Simulation summary

We ran r2SCAN on antifluorite potassium hexachloroplatinate and found that its volume per atom is 26 Å^3/atom. Experimentally, it has a volume of 25.28 Å³/atom (120 K, diffraction).
We ran r2SCAN on tetragonal EuGd2TlN (space group P4/mmm, no. 123) and found that its magnetic moment is 0.0 μB/atom.
We ran PBE on monoclinic SnS2O7 (space group Cc, no. 9) and found that its computed lowest direct bandgap is 4.37 eV.
When rhombohedral yttrium oxybromide (space group R-3m, no. 166) is calculated with r2SCAN, the volume per atom is 22 Å^3/atom.